{"formula": "Re2TaTi", "sg": "Pmmm", "xc": "LDA", "volume [Å³/atom]": 15}
{"formula": "delta-AuSn", "xc": "optB86b-vdW", "volume [Å³/atom]": 23, "observed": "volume 22.35 Å³/atom (diffraction)"}
{"formula": "MoN5W4", "sg": "P-6m2", "case": "-1% biaxial strain in the (0001) plane", "xc": "GGA-PBEsol", "volume [Å³/atom]": 10}
{"formula": "CdZnSn2O6", "sg": "R3", "xc": "LDA", "hole mass (harmonic mean over directions) [m_e]": 2.448}
{"formula": "cubic diamond (C)", "xc": "GGA-PBEsol", "static permittivity": 6, "observed": "static permittivity 5.68 (diamond)"}
{"formula": "demicheleite-(Br) (BiBrS)", "case": "+2.4% uniaxial strain along [010]", "xc": "PET-OMat-S+D3(BJ) (machine-learned potential)", "energy relative to the unstrained cell [meV/atom]": 2.145, "uniaxial stress, positive in tension [GPa]": 1.037}
{"formula": "Ag2Au3Sn", "sg": "C2/m", "case": "-1.2% biaxial strain in the (001) plane", "xc": "MACE-MPA-0 (machine-learned potential)", "volume [Å³/atom]": 19}
{"formula": "IrCo5", "sg": "Amm2", "case": "at 3 GPa", "xc": "vdW-DF", "density of states within about 0.2 eV of the Fermi level [states/eV per atom]": 1.102, "spin polarisation near the Fermi level [%]": -23.76, "largest spin moment on one atom [μB]": 1.716}
{"formula": "MgNi2O3", "sg": "P-3m1", "case": "-3% biaxial strain in the (0001) plane", "xc": "rigid-ion Morse (force field)", "remark": "without LO-TO splitting", "top optical phonon [cm-1]": 749}
{"formula": "CuAu-ordered GaInP2", "sg": "P-4m2", "xc": "GFN1-xTB (tight binding)", "elastic constant C44 [GPa]": 42.19, "Poisson's ratio (Hill average)": 0.305, "Vickers hardness (empirical estimate) [GPa]": 4.880, "longitudinal speed of sound in a polycrystal [km/s]": 5.207, "transverse speed of sound in a polycrystal [km/s]": 2.757, "elastic Debye temperature [K]": 317.8}
{"formula": "Pb3SSe2", "sg": "P-3m1", "xc": "MACE-MPA-0 (machine-learned potential)", "shear modulus (Hill average) [GPa]": 22.41, "Young's modulus (Hill average) [GPa]": 57.71, "elastic constant C11 [GPa]": 73.36, "elastic constant C12 [GPa]": 26.47, "elastic constant C13 [GPa]": 35.66, "elastic constant C33 [GPa]": 64.79}
{"formula": "GaIn3SSe3", "case": "2D sheet, -2.4% biaxial strain in its plane", "xc": "revPBE+D3(BJ)", "mean electron mass [m_e]": 0.23}
{"formula": "Al2B3N5", "sg": "Cm", "case": "-1.5% biaxial strain in the (001) plane", "xc": "PW91", "theoretical smallest direct gap [eV]": 3.036}
{"formula": "α-Sn", "sg": "Fd-3m", "xc": "GGA-PBEsol", "volume [Å³/atom]": 35, "observed": "volume 34.19 Å³/atom (diffraction)"}
{"formula": "HfN6Zr5", "sg": "Cm", "case": "-2.4% biaxial strain in the (001) plane, other dimensions held", "xc": "PET-MAD-S 1.6 (machine-learned potential)", "energy relative to the unstrained cell [meV/atom]": 26.67, "mean in-plane stress, positive in tension [GPa]": -15.49}
{"formula": "C2MoSi", "sg": "P3m1", "case": "+2% biaxial strain in the (10-10) plane", "xc": "WC", "mean Fermi velocity [10⁵ m/s]": 3.449}
{"formula": "HfO6Pb2Sn", "sg": "Pmm2", "xc": "mBJ", "remark": "doubtful", "mean electron mass [m_e]": 0.47}
{"formula": "zinc-blende SZn", "case": "+1.5% uniaxial strain along [111]", "xc": "Stillinger-Weber (force field)", "energy relative to the unstrained cell [meV/atom]": 0.868, "uniaxial stress, positive in tension [GPa]": 0.778}
{"formula": "B33 NiZr", "case": "at 5 GPa", "xc": "PET-OMat-S (machine-learned potential)", "volume [Å³/atom]": 16, "observed": "NiZr (Cmcm) at ambient pressure: volume 16.65 Å³/atom (diffraction)"}
{"formula": "N2SnZn", "sg": "R3m", "xc": "SCAN", "remark": "doubtful: it includes the strain energy of another functional's geometry", "energy of formation [eV/atom]": 0.1}
{"formula": "Ba2BiNbO6", "sg": "P4/mmm", "xc": "rSCAN", "theoretical band gap [eV]": 0.0, "observed": "Ba2BiNbO6 (double perovskite, R-3): band gap 2.8 eV (film, 300 K, UV-vis-NIR absorption)"}
{"formula": "MoAl2", "sg": "P4/mmm", "xc": "GGA-PBE", "remark": "without LO-TO splitting", "top optical phonon [cm-1]": 370}
{"formula": "In2MnO6Ti", "sg": "P-6m2", "xc": "LDA", "density of states within about 0.2 eV of the Fermi level [states/eV per atom]": 0.343, "spin polarisation near the Fermi level [%]": -16.35, "largest spin moment on one atom [μB]": 3.119}
{"formula": "Al2Ga2Ni7", "sg": "P-6m2", "case": "-3% biaxial strain in the (0001) plane", "xc": "PET-OMat-S (machine-learned potential)", "volume [Å³/atom]": 12}